compound & symmetry & case & lab value & theory & remark & calculated smallest direct gap [eV] \\
\hline
YPtSb & F-43m & - & band gap 0.16 eV (high-temperature resistivity) & r2SCAN meta-GGA & - & 0.456 \\
GeZr2O6 & Immm & on the lattice of HfZr2O6 & - & DFT (PBEsol) & - & 0.914 \\
WMo3S6Se2 & Cm & +3% biaxial strain in the (100) plane & - & GFN1-xTB (tight binding) & doubtful: it relaxed to a cell whose proportions differ from the given one's by over 8% & 0.992 \\
CdI2-type HfS2 & - & - & - & GW (G₀W₀@PBEsol) & - & 2.663 \\
matlockite (PbFCl) & P4/nmm & -1.5% biaxial strain in the (001) plane & unstrained PbFCl (P4/nmm): band gap 5.2 eV (single crystal, reflection spectroscopy) & DFT (PBE) & - & 3.466 \\
InP & - & - & band gap 1.34 eV (298 K) & GW (G₀W₀@PBE) & - & 1.169 \\
SrPbO3 & I4/mcm, tetragonal & - & SrPbO3 (Pnma): band gap 1.76 eV (optical) & LAK & - & 0.474 \\
AlN & - & - & band gap 6.1 eV (wurtzite, 0 K) & GW (G₀W₀@PBE) & - & 5.652 \\
ordered WSe1.5Te0.5 & P3m1, trigonal & at 8 GPa & - & GW (G₀W₀@PBEsol) & - & 1.616 \\
Mg4As2O9 & P-3 & at 4 GPa & - & HSE03 & - & 2.903 \\
orthorhombic BaCl2 & Pnma & - & - & DFT-LDA & - & 4.781 \\
BiSbTe3 & - & nanosheet, -3% biaxial strain in its plane & - & PBE+D3 & - & 1.077 \\
Cd3SeTe2 & P3m1, trigonal & - & - & MS2 & - & 0.626 \\
PbSnHfTiO6 & F-43m, cubic & at 3 GPa & - & HSE03 & doubtful: the step to a band edge, which was taken from another method's bands, may not hold here & 3.220 \\
WO3 & P4/nmm, tetragonal & -1.5% biaxial strain in the (100) plane & unstrained WO3 (P21/c): smallest direct gap 3.5 eV (direct optical gap, photoelectrochemical) & PBE0@PBE & - & 2.823 \\
Sr2ZrTiO6 & P4mm, tetragonal & at 2 GPa & - & PBEsol+U & - & 2.796 \\
TiWO5 & Pmc21, orthorhombic & +2% biaxial strain in the (001) plane, other dimensions held & - & DFT (PBE) & - & 2.185 \\
ordered Hf0.5Zr0.5S2 & P-3m1, trigonal & +0.8% biaxial strain in the (0001) plane & - & HSEsol & - & 2.183 \\
ZnO & P63mc & - & ZnO (wurtzite, P63mc): band gap 3.37 eV & HSE06@PBE & - & 2.507 \\
Ga2AlSbAs2 & Cm & +2% biaxial strain in the (001) plane & - & GW (G₀W₀@PBE) & - & 1.095 \\
ordered Hf0.5Zr0.5O2 & P-4m2, tetragonal & -1.5% biaxial strain in the (001) plane & - & rev-vdW-DF2 & - & 4.481 \\
CsNbO3 & Amm2, orthorhombic & - & - & PBE0@PBE & - & 6.793 \\
Hf3GeO8 & P-42m, tetragonal & on the lattice of Hf3ZrO8 & - & DFT (PBE) & - & 3.939 \\
RbGeI3 & Pm-3m, cubic & - & - & HSE06@PBE & - & 1.130 \\